Calculations on orthorhombic CaH2 with r2SCAN meta-GGA yield an E_coh of 2.93 eV/atom. Measurements on it find a cohesive energy of 2.75 eV per atom.
Calculations on C15 HfCo2 with optB88-vdW yield an enthalpy of formation of -0.39 eV/atom. Experiment gives HfCo2 (Fd-3m) a formation enthalpy of -118.2 kJ/mol (298 K, direct synthesis calorimetry).
Calculations on orthorhombic LaAu in No. 62 with rev-vdW-DF2 yield a unit cell dimension a of 7.543 Å, a b lattice parameter of 4.859 Å and a unit-cell edge length c of 5.928 Å. When it is measured, a = 7.605 Å (single crystal, 295 K, single-crystal X-ray diffraction, on the paper's own axes).
With an optimally tuned hybrid with spin-orbit coupling, we obtain for CsYTe3O8 in R-3 (on the r2SCAN structure) a calculated band gap of 5.44 eV.